Simulation summary

Q: What does Boltzmann equation in PET-MAD, on a structure that the potential relaxed and DFT didn't give for BeGa2O4 in I-42d, No. 122 (temperature: 300)?
A: The isotropic average of the lattice thermal conductivity κl at room temperature from MLP-based BTE calculations is 24.49 W m-1 K-1, the highest principal lattice thermal conductivity at room temperature from the Peierls–Boltzmann equation with a machine-learned force field is 26.80 W m-1 K-1, the LTC in the most thermally resistive direction at room temperature from the phonon Boltzmann equation with MLIP force constants is 23.34 W m-1 K-1, the anisotropy factor κ_lat(max)/κ_lat(min) at room temperature from the BTE with MLIP force constants is 1.15, the orientation-averaged phonon thermal conductivity at room temperature excluding phonon-isotope scattering (BTE with MLIP force constants) is 24.98 W m-1 K-1 and the mean relative phonon linewidth at room temperature (BTE, machine-learning potential) is 0.61 %.

Q: What does Boltzmann equation in PET-MAD, on a structure that the potential relaxed and DFT didn't give for Zn2TiO4 in P4_122, No. 91 (temperature: 300)?
A: The isotropic average of the lattice thermal conductivity κl at room temperature from MLP-based BTE calculations is 4.69 W m-1 K-1, the highest principal lattice thermal conductivity at room temperature from the Peierls–Boltzmann equation with a machine-learned force field is 5.07 W m-1 K-1, the LTC in the most thermally resistive direction at room temperature from the phonon Boltzmann equation with MLIP force constants is 4.49 W m-1 K-1, the anisotropy factor κ_lat(max)/κ_lat(min) at room temperature from the BTE with MLIP force constants is 1.13, the orientation-averaged phonon thermal conductivity at room temperature excluding phonon-isotope scattering (BTE with MLIP force constants) is 4.71 W m-1 K-1 and the mean relative phonon linewidth at room temperature (BTE, machine-learning potential) is 4.53 %.

Task: estimate the Boltzmann equation in PET-OMat, on a structure that the potential relaxed and DFT didn't result for MgFe2O4 in Fd-3m, No. 227 (temperature: 300).
Answer: isotropic average of the lattice thermal conductivity κl at room temperature from MLP-based BTE calculations 19.60 W m-1 K-1, highest principal lattice thermal conductivity at room temperature from the Peierls–Boltzmann equation with a machine-learned force field 19.60 W m-1 K-1, LTC in the most thermally resistive direction at room temperature from the phonon Boltzmann equation with MLIP force constants 19.60 W m-1 K-1, anisotropy factor κ_lat(max)/κ_lat(min) at room temperature from the BTE with MLIP force constants 1.00, orientation-averaged phonon thermal conductivity at room temperature excluding phonon-isotope scattering (BTE with MLIP force constants) 19.75 W m-1 K-1 and mean relative phonon linewidth at room temperature (BTE, machine-learning potential) 1.52 %

Q: What does Boltzmann equation in PET-MAD, on a structure that the potential relaxed and DFT didn't give for CuAu2O4 in I41/a (temperature: 300)?
A: The isotropic average of the lattice thermal conductivity κl at room temperature from MLP-based BTE calculations is 20.28 W m-1 K-1, the highest principal lattice thermal conductivity at room temperature from the Peierls–Boltzmann equation with a machine-learned force field is 20.97 W m-1 K-1, the LTC in the most thermally resistive direction at room temperature from the phonon Boltzmann equation with MLIP force constants is 18.89 W m-1 K-1, the anisotropy factor κ_lat(max)/κ_lat(min) at room temperature from the BTE with MLIP force constants is 1.11, the orientation-averaged phonon thermal conductivity at room temperature excluding phonon-isotope scattering (BTE with MLIP force constants) is 20.49 W m-1 K-1 and the mean relative phonon linewidth at room temperature (BTE, machine-learning potential) is 0.68 %.

Q: What does Boltzmann equation in PET-MAD, on a structure that the potential relaxed and DFT didn't give for NaYMgF6 in P3 (temperature: 300)?
A: The isotropic average of the lattice thermal conductivity κl at room temperature from MLP-based BTE calculations is 2.45 W m-1 K-1, the highest principal lattice thermal conductivity at room temperature from the Peierls–Boltzmann equation with a machine-learned force field is 2.46 W m-1 K-1, the LTC in the most thermally resistive direction at room temperature from the phonon Boltzmann equation with MLIP force constants is 2.44 W m-1 K-1, the anisotropy factor κ_lat(max)/κ_lat(min) at room temperature from the BTE with MLIP force constants is 1.01, the orientation-averaged phonon thermal conductivity at room temperature excluding phonon-isotope scattering (BTE with MLIP force constants) is 2.45 W m-1 K-1 and the mean relative phonon linewidth at room temperature (BTE, machine-learning potential) is 4.30 %.

Task: estimate the Boltzmann equation in PET-MAD, on a structure that the potential relaxed and DFT didn't result for Zn3P2O8 in C2/c, No. 15 (temperature: 300).
Answer: isotropic average of the lattice thermal conductivity κl at room temperature from MLP-based BTE calculations 1.84 W m-1 K-1, highest principal lattice thermal conductivity at room temperature from the Peierls–Boltzmann equation with a machine-learned force field 2.13 W m-1 K-1, LTC in the most thermally resistive direction at room temperature from the phonon Boltzmann equation with MLIP force constants 1.31 W m-1 K-1, anisotropy factor κ_lat(max)/κ_lat(min) at room temperature from the BTE with MLIP force constants 1.62, orientation-averaged phonon thermal conductivity at room temperature excluding phonon-isotope scattering (BTE with MLIP force constants) 1.85 W m-1 K-1 and mean relative phonon linewidth at room temperature (BTE, machine-learning potential) 3.59 %

Task: estimate the Boltzmann equation in PET-MAD, on a structure that the potential relaxed and DFT didn't result for Be2TeS in I-42d, No. 122 (temperature: 300).
Answer: isotropic average of the lattice thermal conductivity κl at room temperature from MLP-based BTE calculations 31.00 W m-1 K-1, highest principal lattice thermal conductivity at room temperature from the Peierls–Boltzmann equation with a machine-learned force field 31.40 W m-1 K-1, LTC in the most thermally resistive direction at room temperature from the phonon Boltzmann equation with MLIP force constants 30.22 W m-1 K-1, anisotropy factor κ_lat(max)/κ_lat(min) at room temperature from the BTE with MLIP force constants 1.04, orientation-averaged phonon thermal conductivity at room temperature excluding phonon-isotope scattering (BTE with MLIP force constants) 35.41 W m-1 K-1 and mean relative phonon linewidth at room temperature (BTE, machine-learning potential) 0.40 %

Q: What does Boltzmann equation in PET-MAD, on a structure that the potential relaxed and DFT didn't give for CaZn2P2 in P-3m1, No. 164 (temperature: 300)?
A: The isotropic average of the lattice thermal conductivity κl at room temperature from MLP-based BTE calculations is 6.58 W m-1 K-1, the highest principal lattice thermal conductivity at room temperature from the Peierls–Boltzmann equation with a machine-learned force field is 7.23 W m-1 K-1, the LTC in the most thermally resistive direction at room temperature from the phonon Boltzmann equation with MLIP force constants is 5.28 W m-1 K-1, the anisotropy factor κ_lat(max)/κ_lat(min) at room temperature from the BTE with MLIP force constants is 1.37, the orientation-averaged phonon thermal conductivity at room temperature excluding phonon-isotope scattering (BTE with MLIP force constants) is 6.85 W m-1 K-1 and the mean relative phonon linewidth at room temperature (BTE, machine-learning potential) is 2.20 %.
Experiment gives CaZn2P2 (P-3m1) a thermal conductivity of 3.3 W/(m K) (295 K, experimental lattice thermal conductivity).

Q: What does Boltzmann equation in PET-MAD, on a structure that the potential relaxed and DFT didn't give for CaHf6TiCo6PtSb7As in R3m, No. 160 (temperature: 300)?
A: The isotropic average of the lattice thermal conductivity κl at room temperature from MLP-based BTE calculations is 4.97 W m-1 K-1, the highest principal lattice thermal conductivity at room temperature from the Peierls–Boltzmann equation with a machine-learned force field is 6.42 W m-1 K-1, the LTC in the most thermally resistive direction at room temperature from the phonon Boltzmann equation with MLIP force constants is 2.06 W m-1 K-1, the anisotropy factor κ_lat(max)/κ_lat(min) at room temperature from the BTE with MLIP force constants is 3.12, the orientation-averaged phonon thermal conductivity at room temperature excluding phonon-isotope scattering (BTE with MLIP force constants) is 5.00 W m-1 K-1 and the mean relative phonon linewidth at room temperature (BTE, machine-learning potential) is 0.63 %.

Task: estimate the Boltzmann equation in PET-MAD, on a structure that the potential relaxed and DFT didn't result for Tl2Ba2La2Mg11F34 in P-1 (temperature: 300).
Answer: isotropic average of the lattice thermal conductivity κl at room temperature from MLP-based BTE calculations 1.09 W m-1 K-1, highest principal lattice thermal conductivity at room temperature from the Peierls–Boltzmann equation with a machine-learned force field 1.20 W m-1 K-1, LTC in the most thermally resistive direction at room temperature from the phonon Boltzmann equation with MLIP force constants 0.97 W m-1 K-1, anisotropy factor κ_lat(max)/κ_lat(min) at room temperature from the BTE with MLIP force constants 1.24, orientation-averaged phonon thermal conductivity at room temperature excluding phonon-isotope scattering (BTE with MLIP force constants) 1.09 W m-1 K-1 and mean relative phonon linewidth at room temperature (BTE, machine-learning potential) 4.58 %

Q: What does Boltzmann equation in PET-MAD, on a structure that the potential relaxed and DFT didn't give for MgGa3GeN5 in C222_1, No. 20 (temperature: 300)?
A: The isotropic average of the lattice thermal conductivity κl at room temperature from MLP-based BTE calculations is 87.49 W m-1 K-1, the highest principal lattice thermal conductivity at room temperature from the Peierls–Boltzmann equation with a machine-learned force field is 94.80 W m-1 K-1, the LTC in the most thermally resistive direction at room temperature from the phonon Boltzmann equation with MLIP force constants is 76.63 W m-1 K-1, the anisotropy factor κ_lat(max)/κ_lat(min) at room temperature from the BTE with MLIP force constants is 1.24, the orientation-averaged phonon thermal conductivity at room temperature excluding phonon-isotope scattering (BTE with MLIP force constants) is 96.73 W m-1 K-1 and the mean relative phonon linewidth at room temperature (BTE, machine-learning potential) is 0.34 %.

Q: What does Boltzmann equation in PET-MAD, on a structure that the potential relaxed and DFT didn't give for KTlGa2Te3 in C2/m, No. 12 (temperature: 300)?
A: The isotropic average of the lattice thermal conductivity κl at room temperature from MLP-based BTE calculations is 0.64 W m-1 K-1, the highest principal lattice thermal conductivity at room temperature from the Peierls–Boltzmann equation with a machine-learned force field is 0.87 W m-1 K-1, the LTC in the most thermally resistive direction at room temperature from the phonon Boltzmann equation with MLIP force constants is 0.49 W m-1 K-1, the anisotropy factor κ_lat(max)/κ_lat(min) at room temperature from the BTE with MLIP force constants is 1.79, the orientation-averaged phonon thermal conductivity at room temperature excluding phonon-isotope scattering (BTE with MLIP force constants) is 0.65 W m-1 K-1 and the mean relative phonon linewidth at room temperature (BTE, machine-learning potential) is 4.36 %.

Q: What does Boltzmann equation in PET-MAD, on a structure that the potential relaxed and DFT didn't give for Cs2I4O11 in P1 (temperature: 300)?
A: The isotropic average of the lattice thermal conductivity κl at room temperature from MLP-based BTE calculations is 0.61 W m-1 K-1, the highest principal lattice thermal conductivity at room temperature from the Peierls–Boltzmann equation with a machine-learned force field is 0.80 W m-1 K-1, the LTC in the most thermally resistive direction at room temperature from the phonon Boltzmann equation with MLIP force constants is 0.45 W m-1 K-1, the anisotropy factor κ_lat(max)/κ_lat(min) at room temperature from the BTE with MLIP force constants is 1.79, the orientation-averaged phonon thermal conductivity at room temperature excluding phonon-isotope scattering (BTE with MLIP force constants) is 0.62 W m-1 K-1 and the mean relative phonon linewidth at room temperature (BTE, machine-learning potential) is 7.85 %.

Q: What does Boltzmann equation in PET-MAD, on a structure that the potential relaxed and DFT didn't give for BeSi2O5 in Aem2, No. 39 (temperature: 300)?
A: The isotropic average of the lattice thermal conductivity κl at room temperature from MLP-based BTE calculations is 10.33 W m-1 K-1, the highest principal lattice thermal conductivity at room temperature from the Peierls–Boltzmann equation with a machine-learned force field is 11.98 W m-1 K-1, the LTC in the most thermally resistive direction at room temperature from the phonon Boltzmann equation with MLIP force constants is 7.76 W m-1 K-1, the anisotropy factor κ_lat(max)/κ_lat(min) at room temperature from the BTE with MLIP force constants is 1.54, the orientation-averaged phonon thermal conductivity at room temperature excluding phonon-isotope scattering (BTE with MLIP force constants) is 10.36 W m-1 K-1 and the mean relative phonon linewidth at room temperature (BTE, machine-learning potential) is 1.54 %.

Q: What does Boltzmann equation in PET-MAD, on a structure that the potential relaxed and DFT didn't give for AgCuCdGeTe4 in I-4 (temperature: 300)?
A: The isotropic average of the lattice thermal conductivity κl at room temperature from MLP-based BTE calculations is 2.44 W m-1 K-1, the highest principal lattice thermal conductivity at room temperature from the Peierls–Boltzmann equation with a machine-learned force field is 2.57 W m-1 K-1, the LTC in the most thermally resistive direction at room temperature from the phonon Boltzmann equation with MLIP force constants is 2.18 W m-1 K-1, the anisotropy factor κ_lat(max)/κ_lat(min) at room temperature from the BTE with MLIP force constants is 1.18, the orientation-averaged phonon thermal conductivity at room temperature excluding phonon-isotope scattering (BTE with MLIP force constants) is 2.46 W m-1 K-1 and the mean relative phonon linewidth at room temperature (BTE, machine-learning potential) is 2.54 %.

Q: What does Boltzmann equation in PET-MAD, on a structure that the potential relaxed and DFT didn't give for NaCu3Sn2O6 in C2/m, No. 12 (temperature: 300)?
A: The isotropic average of the lattice thermal conductivity κl at room temperature from MLP-based BTE calculations is 12.81 W m-1 K-1, the highest principal lattice thermal conductivity at room temperature from the Peierls–Boltzmann equation with a machine-learned force field is 22.12 W m-1 K-1, the LTC in the most thermally resistive direction at room temperature from the phonon Boltzmann equation with MLIP force constants is 6.97 W m-1 K-1, the anisotropy factor κ_lat(max)/κ_lat(min) at room temperature from the BTE with MLIP force constants is 3.17, the orientation-averaged phonon thermal conductivity at room temperature excluding phonon-isotope scattering (BTE with MLIP force constants) is 13.06 W m-1 K-1 and the mean relative phonon linewidth at room temperature (BTE, machine-learning potential) is 1.54 %.

Q: What does Boltzmann equation in PET-MAD, on a structure that the potential relaxed and DFT didn't give for CsK6NaPb2Ge6 in Pa-3, No. 205 (temperature: 300)?
A: The isotropic average of the lattice thermal conductivity κl at room temperature from MLP-based BTE calculations is 0.22 W m-1 K-1, the highest principal lattice thermal conductivity at room temperature from the Peierls–Boltzmann equation with a machine-learned force field is 0.22 W m-1 K-1, the LTC in the most thermally resistive direction at room temperature from the phonon Boltzmann equation with MLIP force constants is 0.22 W m-1 K-1, the anisotropy factor κ_lat(max)/κ_lat(min) at room temperature from the BTE with MLIP force constants is 1.00, the orientation-averaged phonon thermal conductivity at room temperature excluding phonon-isotope scattering (BTE with MLIP force constants) is 0.22 W m-1 K-1 and the mean relative phonon linewidth at room temperature (BTE, machine-learning potential) is 5.88 %.

Task: estimate the Boltzmann equation in PET-MAD, on a structure that the potential relaxed and DFT didn't result for NaCuO2 in Cmcm, No. 63 (temperature: 300).
Answer: isotropic average of the lattice thermal conductivity κl at room temperature from MLP-based BTE calculations 10.86 W m-1 K-1, highest principal lattice thermal conductivity at room temperature from the Peierls–Boltzmann equation with a machine-learned force field 25.62 W m-1 K-1, LTC in the most thermally resistive direction at room temperature from the phonon Boltzmann equation with MLIP force constants 3.06 W m-1 K-1, anisotropy factor κ_lat(max)/κ_lat(min) at room temperature from the BTE with MLIP force constants 8.37, orientation-averaged phonon thermal conductivity at room temperature excluding phonon-isotope scattering (BTE with MLIP force constants) 10.96 W m-1 K-1 and ratio of coherences' conductivity κC to total lattice thermal conductivity at room temperature (Boltzmann equation, machine-learned force field) 4.28 %

Task: estimate the Boltzmann equation in PET-MAD, on a structure that the potential relaxed and DFT didn't result for MgTe in P6_3mc, No. 186 (temperature: 300).
Answer: isotropic average of the lattice thermal conductivity κl at room temperature from MLP-based BTE calculations 14.00 W m-1 K-1, highest principal lattice thermal conductivity at room temperature from the Peierls–Boltzmann equation with a machine-learned force field 16.38 W m-1 K-1, LTC in the most thermally resistive direction at room temperature from the phonon Boltzmann equation with MLIP force constants 12.81 W m-1 K-1, anisotropy factor κ_lat(max)/κ_lat(min) at room temperature from the BTE with MLIP force constants 1.28, orientation-averaged phonon thermal conductivity at room temperature excluding phonon-isotope scattering (BTE with MLIP force constants) 14.58 W m-1 K-1 and mean relative phonon linewidth at room temperature (BTE, machine-learning potential) 1.10 %

Task: estimate the Boltzmann equation in PET-MAD, on a structure that the potential relaxed and DFT didn't result for ZnAlAsSe in Pmm2 (temperature: 300).
Answer: isotropic average of the lattice thermal conductivity κl at room temperature from MLP-based BTE calculations 17.88 W m-1 K-1, highest principal lattice thermal conductivity at room temperature from the Peierls–Boltzmann equation with a machine-learned force field 21.34 W m-1 K-1, LTC in the most thermally resistive direction at room temperature from the phonon Boltzmann equation with MLIP force constants 14.88 W m-1 K-1, anisotropy factor κ_lat(max)/κ_lat(min) at room temperature from the BTE with MLIP force constants 1.43, orientation-averaged phonon thermal conductivity at room temperature excluding phonon-isotope scattering (BTE with MLIP force constants) 18.37 W m-1 K-1 and mean relative phonon linewidth at room temperature (BTE, machine-learning potential) 1.01 %

Q: What does Boltzmann equation in PET-MAD, on a structure that the potential relaxed and DFT didn't give for CaTiB2O6 in R-3, No. 148 (temperature: 300)?
A: The isotropic average of the lattice thermal conductivity κl at room temperature from MLP-based BTE calculations is 8.59 W m-1 K-1, the highest principal lattice thermal conductivity at room temperature from the Peierls–Boltzmann equation with a machine-learned force field is 9.71 W m-1 K-1, the LTC in the most thermally resistive direction at room temperature from the phonon Boltzmann equation with MLIP force constants is 6.36 W m-1 K-1, the anisotropy factor κ_lat(max)/κ_lat(min) at room temperature from the BTE with MLIP force constants is 1.53, the orientation-averaged phonon thermal conductivity at room temperature excluding phonon-isotope scattering (BTE with MLIP force constants) is 8.72 W m-1 K-1 and the mean relative phonon linewidth at room temperature (BTE, machine-learning potential) is 1.54 %.

Q: What does Boltzmann equation in PET-MAD, on a structure that the potential relaxed and DFT didn't give for RuSbTe in P2_1/c, No. 14 (temperature: 300)?
A: The isotropic average of the lattice thermal conductivity κl at room temperature from MLP-based BTE calculations is 18.38 W m-1 K-1, the highest principal lattice thermal conductivity at room temperature from the Peierls–Boltzmann equation with a machine-learned force field is 19.21 W m-1 K-1, the LTC in the most thermally resistive direction at room temperature from the phonon Boltzmann equation with MLIP force constants is 17.21 W m-1 K-1, the anisotropy factor κ_lat(max)/κ_lat(min) at room temperature from the BTE with MLIP force constants is 1.12, the orientation-averaged phonon thermal conductivity at room temperature excluding phonon-isotope scattering (BTE with MLIP force constants) is 19.35 W m-1 K-1 and the mean relative phonon linewidth at room temperature (BTE, machine-learning potential) is 0.27 %.

Task: estimate the Boltzmann equation in PET-MAD, on a structure that the potential relaxed and DFT didn't result for Mg2CdAs2 in I4_1/acd, No. 142 (temperature: 300).
Answer: isotropic average of the lattice thermal conductivity κl at room temperature from MLP-based BTE calculations 0.93 W m-1 K-1, highest principal lattice thermal conductivity at room temperature from the Peierls–Boltzmann equation with a machine-learned force field 0.98 W m-1 K-1, LTC in the most thermally resistive direction at room temperature from the phonon Boltzmann equation with MLIP force constants 0.90 W m-1 K-1, anisotropy factor κ_lat(max)/κ_lat(min) at room temperature from the BTE with MLIP force constants 1.09, orientation-averaged phonon thermal conductivity at room temperature excluding phonon-isotope scattering (BTE with MLIP force constants) 0.93 W m-1 K-1 and mean relative phonon linewidth at room temperature (BTE, machine-learning potential) 4.13 %

Q: What does Boltzmann equation in PET-MAD, on a structure that the potential relaxed and DFT didn't give for MgCd2V2O8 in P2_1/c, No. 14 (temperature: 300)?
A: The isotropic average of the lattice thermal conductivity κl at room temperature from MLP-based BTE calculations is 1.15 W m-1 K-1, the highest principal lattice thermal conductivity at room temperature from the Peierls–Boltzmann equation with a machine-learned force field is 1.25 W m-1 K-1, the LTC in the most thermally resistive direction at room temperature from the phonon Boltzmann equation with MLIP force constants is 1.04 W m-1 K-1, the anisotropy factor κ_lat(max)/κ_lat(min) at room temperature from the BTE with MLIP force constants is 1.19, the orientation-averaged phonon thermal conductivity at room temperature excluding phonon-isotope scattering (BTE with MLIP force constants) is 1.15 W m-1 K-1 and the mean relative phonon linewidth at room temperature (BTE, machine-learning potential) is 5.75 %.

Task: estimate the Boltzmann equation in PET-MAD, on a structure that the potential relaxed and DFT didn't result for CaHfW2N6 in C2/c, No. 15 (temperature: 300).
Answer: isotropic average of the lattice thermal conductivity κl at room temperature from MLP-based BTE calculations 4.28 W m-1 K-1, highest principal lattice thermal conductivity at room temperature from the Peierls–Boltzmann equation with a machine-learned force field 5.80 W m-1 K-1, LTC in the most thermally resistive direction at room temperature from the phonon Boltzmann equation with MLIP force constants 3.45 W m-1 K-1, anisotropy factor κ_lat(max)/κ_lat(min) at room temperature from the BTE with MLIP force constants 1.68, orientation-averaged phonon thermal conductivity at room temperature excluding phonon-isotope scattering (BTE with MLIP force constants) 4.29 W m-1 K-1 and mean relative phonon linewidth at room temperature (BTE, machine-learning potential) 2.12 %

Task: estimate the Boltzmann equation in PET-MAD, on a structure that the potential relaxed and DFT didn't result for CsBaYWO6 in F-43m, No. 216 (temperature: 300).
Answer: isotropic average of the lattice thermal conductivity κl at room temperature from MLP-based BTE calculations 3.20 W m-1 K-1, highest principal lattice thermal conductivity at room temperature from the Peierls–Boltzmann equation with a machine-learned force field 3.20 W m-1 K-1, LTC in the most thermally resistive direction at room temperature from the phonon Boltzmann equation with MLIP force constants 3.20 W m-1 K-1, anisotropy factor κ_lat(max)/κ_lat(min) at room temperature from the BTE with MLIP force constants 1.00, orientation-averaged phonon thermal conductivity at room temperature excluding phonon-isotope scattering (BTE with MLIP force constants) 3.21 W m-1 K-1 and mean relative phonon linewidth at room temperature (BTE, machine-learning potential) 2.48 %

Q: What does Boltzmann equation in PET-MAD, on a structure that the potential relaxed and DFT didn't give for NaCu3Hf2O6 in C2/m, No. 12 (temperature: 300)?
A: The isotropic average of the lattice thermal conductivity κl at room temperature from MLP-based BTE calculations is 6.43 W m-1 K-1, the highest principal lattice thermal conductivity at room temperature from the Peierls–Boltzmann equation with a machine-learned force field is 9.77 W m-1 K-1, the LTC in the most thermally resistive direction at room temperature from the phonon Boltzmann equation with MLIP force constants is 3.99 W m-1 K-1, the anisotropy factor κ_lat(max)/κ_lat(min) at room temperature from the BTE with MLIP force constants is 2.45, the orientation-averaged phonon thermal conductivity at room temperature excluding phonon-isotope scattering (BTE with MLIP force constants) is 6.47 W m-1 K-1 and the mean relative phonon linewidth at room temperature (BTE, machine-learning potential) is 2.02 %.

Q: What does Boltzmann equation in PET-MAD, on a structure that the potential relaxed and DFT didn't give for K3Na2CuP18 in P1, No. 1 (temperature: 300)?
A: The isotropic average of the lattice thermal conductivity κl at room temperature from MLP-based BTE calculations is 0.29 W m-1 K-1, the highest principal lattice thermal conductivity at room temperature from the Peierls–Boltzmann equation with a machine-learned force field is 0.37 W m-1 K-1, the LTC in the most thermally resistive direction at room temperature from the phonon Boltzmann equation with MLIP force constants is 0.24 W m-1 K-1, the anisotropy factor κ_lat(max)/κ_lat(min) at room temperature from the BTE with MLIP force constants is 1.51, the orientation-averaged phonon thermal conductivity at room temperature excluding phonon-isotope scattering (BTE with MLIP force constants) is 0.29 W m-1 K-1 and the mean relative phonon linewidth at room temperature (BTE, machine-learning potential) is 7.07 %.

Q: What does Boltzmann equation in PET-MAD, on a structure that the potential relaxed and DFT didn't give for Be6SiS8 in P-42m, No. 111 (temperature: 300)?
A: The isotropic average of the lattice thermal conductivity κl at room temperature from MLP-based BTE calculations is 31.01 W m-1 K-1, the orientation-averaged phonon thermal conductivity at room temperature excluding phonon-isotope scattering (BTE with MLIP force constants) is 32.94 W m-1 K-1, the mean relative phonon linewidth at room temperature (BTE, machine-learning potential) is 0.37 %, the ratio of coherences' conductivity κC to total lattice thermal conductivity at room temperature (Boltzmann equation, machine-learned force field) is 2.46 %, the 4ph share of the total scattering rate of heat-carrying phonons at room temperature (phonon BTE with an ML potential) is 4.6 % and the phonon mean free path at which the normalized cumulative κL reaches 0.5 (BTE with an MLFF, T = 300 K) is 101.6 nm.

Q: What does Boltzmann equation in PET-MAD, on a structure that the potential relaxed and DFT didn't give for Ba2TiSn2O8 in C2/m, No. 12 (temperature: 300)?
A: The isotropic average of the lattice thermal conductivity κl at room temperature from MLP-based BTE calculations is 4.49 W m-1 K-1, the highest principal lattice thermal conductivity at room temperature from the Peierls–Boltzmann equation with a machine-learned force field is 5.37 W m-1 K-1, the LTC in the most thermally resistive direction at room temperature from the phonon Boltzmann equation with MLIP force constants is 3.36 W m-1 K-1, the anisotropy factor κ_lat(max)/κ_lat(min) at room temperature from the BTE with MLIP force constants is 1.60, the orientation-averaged phonon thermal conductivity at room temperature excluding phonon-isotope scattering (BTE with MLIP force constants) is 4.51 W m-1 K-1 and the mean relative phonon linewidth at room temperature (BTE, machine-learning potential) is 3.16 %.

Q: What does Boltzmann equation in PET-MAD, on a structure that the potential relaxed and DFT didn't give for K3CdZn2P3 in Cmcm, No. 63 (temperature: 300)?
A: The isotropic average of the lattice thermal conductivity κl at room temperature from MLP-based BTE calculations is 3.20 W m-1 K-1, the highest principal lattice thermal conductivity at room temperature from the Peierls–Boltzmann equation with a machine-learned force field is 4.18 W m-1 K-1, the LTC in the most thermally resistive direction at room temperature from the phonon Boltzmann equation with MLIP force constants is 1.53 W m-1 K-1, the anisotropy factor κ_lat(max)/κ_lat(min) at room temperature from the BTE with MLIP force constants is 2.72, the orientation-averaged phonon thermal conductivity at room temperature excluding phonon-isotope scattering (BTE with MLIP force constants) is 3.28 W m-1 K-1 and the mean relative phonon linewidth at room temperature (BTE, machine-learning potential) is 1.06 %.

Q: What does Boltzmann equation in PET-MAD, on a structure that the potential relaxed and DFT didn't give for KNa2P in Fm-3m, No. 225 (temperature: 300)?
A: The isotropic average of the lattice thermal conductivity κl at room temperature from MLP-based BTE calculations is 1.20 W m-1 K-1, the highest principal lattice thermal conductivity at room temperature from the Peierls–Boltzmann equation with a machine-learned force field is 1.20 W m-1 K-1, the LTC in the most thermally resistive direction at room temperature from the phonon Boltzmann equation with MLIP force constants is 1.20 W m-1 K-1, the anisotropy factor κ_lat(max)/κ_lat(min) at room temperature from the BTE with MLIP force constants is 1.00, the orientation-averaged phonon thermal conductivity at room temperature excluding phonon-isotope scattering (BTE with MLIP force constants) is 1.20 W m-1 K-1 and the mean relative phonon linewidth at room temperature (BTE, machine-learning potential) is 5.89 %.